Simulation summary

Crystal & Space group & Case & expt. & Theory & Remark & Result \\
\hline
iron cobalt telluride FeCo2Te4 & C2/m & - & - & PET-OMat-S (machine-learned potential) & - & cell volume per atom 20 A^3/atom \\
Cd1 Hg1 S1 Se1 & P3m1 & - & - & PBEsol+D3 & - & enthalpy of formation -0.5 eV atom⁻¹ \\
cubic PbMoO3 & - & at a pressure of 2 GPa & - & LDA & - & calculated Eg 0.0 eV \\
gadolinium gallium aluminum oxide Gd2GaAlO6 & R3 & - & - & r²SCAN & - & total magnetic moment per atom 1.4 μB/atom \\
Br1 Ge1 I1 & - & free-standing 2D crystal, +1% equibiaxial in-plane strain & - & PW91+SOC & - & calculated Eg 2.1 eV \\
C2 Mo3 N2 Nb1 & Pmm2 & - & - & GGA-PBEsol & - & cell volume per atom 10 A^3/atom \\
pyrite-type HAlO2 & - & - & HAlO2 (Pmn21): shear modulus = 145.2 GPa (single crystal, Brillouin scattering) & GGA-PBEsol & - & Voigt–Reuss–Hill shear modulus 149.3 GPa; Hill-averaged Young's modulus 365.6 GPa; elastic constant C11 447.4 GPa; elastic constant C12 107.7 GPa; elastic constant C44 137.0 GPa \\
MnZnCo4S8 & F-43m & - & - & GGA-PBE & - & density ρ 4.564 g cm⁻³; average nearest-neighbor distance 2.277 Å; a 9.624 Å; avg. NN distance at the Mn site (4 neighbors) 2.331 Å \\
B1 N1 & Fmm2 & - & B1 N1 (hexagonal, P63/mmc): band gap = 6.4 eV (approximate) & PBE0 & - & calculated Eg 5.5 eV \\
calcium titanium chromium oxide Ca2TiCrO6 & P4/mmm & - & - & PW91 & - & DOS within ~0.2 eV of EF 0.313 states/eV per atom; spin polarisation of the electronic states near the Fermi level 95.48 %; maximum atom-resolved spin moment 1.776 Bohr magnetons \\
ordered Na0.75Rb0.25F & Cmmm & - & - & MS2 & - & calculated Eg 5.7 eV \\
WMoS2Se2 & P-6m2 & - & - & PBE+D3(BJ) & doubtful & static dielectric constant ε0 14 \\